DFT results

orthorhombic copper divanadate [Cmcm] | r2SCAN+U+rVV10 | largest atomic moment: 0.73 μB | magnetisation: 0.00 T | lead of parallel spins over the best other order: -5 meV per magnetic atom; vs lab value: Cu2V2O7 (Fdd2): ordered moment = 0.93 μB (for Cu, neutron diffraction)
MnAt2 [P-3m1] | r2SCAN+rVV10 | energy of formation: -0.58 eV/atom
orthorhombic Cu2SiTe2Se [Cmc21], neutral V_Se defect, Se-rich chemical potentials | r²SCAN | defect formation energy: 1.77 eV
cubic MgCd3S4 [P-43m] | HSE06 | theoretical least direct gap: 2.70 eV
trigonal Mg7O6(OH)F [P-3m1] | r2SCAN+rVV10 | holes' least distance to the next band, among the states near their edge: 0.00 eV | hole mass in the lightest direction: 2.15 mₑ | distance from the holes' edge to the other spin's: 0.00 eV | holes' distance to the next band at their edge: 0.00 eV
Pb11GdSbTe17 [P1], (10-1) surface | r2SCAN+rVV10 | surface energy: 0.39 J/m2
orthorhombic Sc2NiGe6 [Cmmm], (150) face, treated as non-magnetic | r²SCAN | surface energy: 1.13 J/m2
hexagonal CsNi12Ge4Te8 [P-6m2] | r2SCAN+rVV10 | volume: 23.6 Å³/atom
monoclinic BeReON2H [Pm], scheme: MBD-FI, parts: layers | HSE06 without dispersion (on r2SCAN+rVV10's structures) | exfoliation energy in HSE06 without a dispersion term: 54.0 meV/Å²
β-carborundum, wavelength: 589 | HSE06 | refractive index at 589 nm on HSE06's bands: 2.50 | birefringence at 589 nm on HSE06's bands: 0.000
tetragonal ScWMo2 [P4/nmm] | r²SCAN | volume: 17.6 Å³/atom
CoPd2 [P-3m1] | r²SCAN | energy of formation: 0.02 eV/atom
orthorhombic Cu8SnS6 [Pmn21] | r²SCAN | energy of formation: -0.20 eV/atom
orthorhombic Sr2(CN2)F2 [Cmce], (311) face | r2SCAN+rVV10 | semilocal electron affinity: 0.21 eV | semilocal ionisation energy: 4.48 eV
Ag2S [Pn-3m], (110) surface | r²SCAN | ionization energy: 5.73 eV
rhombohedral InNb4Te4Se4 [R3m] | r2SCAN+rVV10 | density-of-states mass of the electrons: 5.90 mₑ | density-of-states mass of the holes: 7.08 mₑ | electrons' least distance to the next band, among the states near their edge: 0.07 eV | electron mass in the lightest direction: 5.10 mₑ | electron mass in the heaviest direction: 6.29 mₑ | distance from the electrons' edge to the other spin's: 0.07 eV
spinel silver orthomolybdate | r2SCAN+rVV10 | energy of formation: -1.32 eV/atom; vs lab value: formation enthalpy = -840.6 kJ/mol (298.15 K)
triclinic Li2Cu2Mg2PH4Cl9 [P1] | r²SCAN | density: 2.24 g/cm³ | energy above competing phases: 37 meV/atom | cohesive energy: 3.18 eV/atom
orthorhombic OsIr2 [Cmcm] | r2SCAN+rVV10 | energy of formation: 0.02 eV/atom
RbKBa4SbAsO2 [Pmma] | HSE06 | theoretical band gap: 0.96 eV
tetragonal Ba24ThZr2RuO32 [P4/mmm] | r²SCAN | largest atomic moment: 2.13 μB | magnetisation: 0.04 T
monoclinic BiAl(BO3)2 [C2] | HSE06 | theoretical least direct gap: 6.17 eV
trigonal CoNiGa3 [P3m1], H_i defect | r²SCAN | binding energy of one added H atom: -0.34 eV | volume that one added H atom takes up: 2.6 Å³ | change of the cell's net moment with one H atom added: 0.00 μB
rhombohedral Sr5Pt2Ag2Sb4Cl2 [R-3m] | r2SCAN+rVV10 | mean surface energy of the equilibrium shape: 0.42 J/m² | share of the equilibrium shape on its main form of face: 66 % | flatness of the equilibrium shape: 3.54 | elongation of the equilibrium shape: 1 | sphericity of the equilibrium shape: 0.70 | formation energy of a 5 nm particle: -1.199 eV per atom
tetragonal Cu2AuSbSe4 [I-42m] | r2SCAN+rVV10 | density: 6.69 g/cm³ | energy above competing phases: 76 meV/atom | cohesive energy: 3.31 eV/atom | states at Fermi level: 0.17 per eV per atom
triclinic LiHg2Cd8RuS12 [P1] | r2SCAN+rVV10 | volume: 24.1 Å³/atom
Ra3Ge2Si2Se [Pnma] | r2SCAN+rVV10 | net moment: 0.00 μB/atom
monoclinic Li3B13N13 [Pm] | r2SCAN+rVV10 | density: 2.23 g/cm³ | energy above competing phases: 25 meV/atom | cohesive energy: 6.40 eV/atom | states at Fermi level: 0.04 per eV per atom
CaLaAsTe [P42/mmc] | r2SCAN+rVV10 | volume: 30.7 Å³/atom
orthorhombic VNiB3 [Cmcm] | r²SCAN | bulk modulus: 287 GPa
hexagonal Sc2ON [P63/mmc], (20-23) face | r²SCAN | surface energy: 1.68 J/m2
Cs2PbTe2 [Ibam] | r²SCAN | net moment: 0.00 μB/atom